Calculated properties

Pd<sub>9</sub>Te<sub>8</sub> (Fm-3m) by DFT (r2SCAN) → shear modulus G 15 GPa, modulus of elasticity 43 GPa
BiScO2 (R-3m) by r²SCAN+rVV10 → atomic volume 15.8 Å^3/atom
YCu2O4 (C2/c) by hybrid DFT (HSE06) → calculated direct gap E<sub>g</sub>^dir 2.16 eV, density ρ 6.13 g/cm³
Cu<sub>3</sub>S<sub>3</sub>V (P-1) by r²SCAN+rVV10 → atomic volume 15.8 Å^3/atom
MnBe (Pm-3m) by DFT (r2SCAN) → density ρ 5.24 g/cm³, E<sub>coh</sub> per atom 3.65 eV atom⁻¹, D(E<sub>F</sub>) 0.311 per eV per atom
S<sub>6</sub>Si<sub>2</sub>Zr (P2/m) by r²SCAN+D4 → ΔE<sub>f</sub> -1.09 eV atom⁻¹
Ge<sub>2</sub>VZr (P-3m1) by DFT (r2SCAN) → maximum local moment m<sub>max</sub> 1.42 μB, μ_0M_s 0.00 T, magnitude of the spin polarisation P at the Fermi energy 0.00 %, lowest energy among non-FM spin configurations, referenced to FM -18 meV per magnetic atom
Mg<sub>2</sub>MoO<sub>4</sub> (Fd-3m) by DFT (r2SCAN) → density ρ 4.48 g/cm³, decomposition energy ΔE<sub>d</sub> (compound minus competing phases) 199 meV per atom, E<sub>coh</sub> per atom 5.36 eV atom⁻¹
CaMnS<sub>2</sub> (C2/c) by r²SCAN+rVV10 → atomic volume 20.0 Å^3/atom
TiSn3Sb5 (Pmmm) by r²SCAN+rVV10 → density ρ 6.91 g/cm³, decomposition energy ΔE<sub>d</sub> (compound minus competing phases) 76 meV per atom, E<sub>coh</sub> per atom 3.34 eV atom⁻¹, D(E<sub>F</sub>) 0.48 per eV per atom
MgO<sub>2</sub>V (R-3m) by DFT (r2SCAN) → shear modulus G 121 GPa, modulus of elasticity 296 GPa
H<sub>2</sub>La (Pnma) by DFT (r2SCAN) → ΔE<sub>f</sub> -0.58 eV atom⁻¹ [lab value: H2La (Fm-3m): formation enthalpy = -49.6 kcal/mol (dissociation pressure)]
chalcopyrite CuGaS<sub>2</sub>(110) slab by DFT (r2SCAN) → surface energy γ 0.54 J/m2
MgFeGeVO6 (P1) by r²SCAN+U → shear modulus G 83 GPa, modulus of elasticity 216 GPa
ScZr3N5 (Cm) by DFT (r2SCAN) → density ρ 5.46 g/cm³, decomposition energy ΔE<sub>d</sub> (compound minus competing phases) 18 meV per atom, E<sub>coh</sub> per atom 6.88 eV atom⁻¹
GaSe<sub>2</sub>Tl (C2/c) by DFT (r2SCAN) → electronic dielectric permittivity ε<sub>el</sub> (r2SCAN meta-GGA) 7.29
ScPt4Al (P4/mmm) by DFT (r2SCAN) → ΔE<sub>f</sub> -1.15 eV atom⁻¹
Rh2O3(II)-type Fe2O3 (Pbcn) by r²SCAN+U → atomic volume 9.9 Å^3/atom [lab value: Fe2O3 (R-3c): volume = 10.06 Å³/atom (diffraction)]
Ta2MnB4 (Immm) by DFT (r2SCAN) → ΔE<sub>f</sub> -0.58 eV atom⁻¹
In<sub>2</sub>Se<sub>5</sub>Si (P2<sub>1</sub>/c) by r²SCAN+rVV10 → density ρ 4.84 g/cm³, decomposition energy ΔE<sub>d</sub> (compound minus competing phases) 17 meV per atom, E<sub>coh</sub> per atom 3.55 eV atom⁻¹
Ga<sub>3</sub>MnO<sub>6</sub> (C2/c) by r²SCAN+U → net spin moment 0.00 μ_B/atom
Co<sub>9</sub>H<sub>7</sub> (P-31m) by DFT (r2SCAN) → bulk modulus K 174 GPa
double perovskite BiCl<sub>6</sub>Cs<sub>2</sub>Cu(111) slab by DFT (r2SCAN) → surface energy γ 0.13 J/m2
Mn<sub>5</sub>Pt<sub>2</sub>S<sub>12</sub> (I4<sub>1</sub>/amd) by DFT (r2SCAN) → atomic volume 19.2 Å^3/atom
SnReCl6(0001) surface (P-31c) by r²SCAN+rVV10 → surface energy γ 0.08 J/m2
BiIn<sub>3</sub>Te<sub>6</sub> (P2<sub>1</sub>/m) by r²SCAN+rVV10 → atomic volume 36.6 Å^3/atom
BiMoO<sub>3</sub> (P2<sub>1</sub>/c) by r²SCAN+rVV10 → maximum local moment m<sub>max</sub> 0.35 μB, μ_0M_s 0.00 T, magnitude of the spin polarisation P at the Fermi energy 0.00 %, lowest energy among non-FM spin configurations, referenced to FM -5 meV per magnetic atom
TeZn (Im-3), start: HSE06 by derived from G₀W₀@HSE06 → E<sub>g</sub>(G0W0) − E<sub>g</sub>(HSE06) 1.17 eV
F<sub>5</sub>FeZn (P-1) by r²SCAN+U → net spin moment 0.00 μ_B/atom
Fe3Si (Pm-3n) by DFT (r2SCAN) → maximum local moment m<sub>max</sub> 2.64 μB, μ_0M_s 1.91 T, magnitude of the spin polarisation P at the Fermi energy 12 %, lowest energy among non-FM spin configurations, referenced to FM 175 meV per magnetic atom [lab value: Fe3Si (DO3 ordered, Fm-3m): ordered moment = 1.35 μB (for Fe, polarized neutron diffraction); Fe3Si (Fm-3m): saturation magnetisation = 1.24 T]
Mn<sub>2</sub>O<sub>6</sub>SiSn (P-1) by r²SCAN+U+rVV10 → maximum local moment m<sub>max</sub> 4.23 μB, μ_0M_s 0.00 T, lowest energy among non-FM spin configurations, referenced to FM -21 meV per magnetic atom
CuLu<sub>2</sub>O<sub>4</sub> (I4/mmm) by r²SCAN+U → net spin moment 0.00 μ_B/atom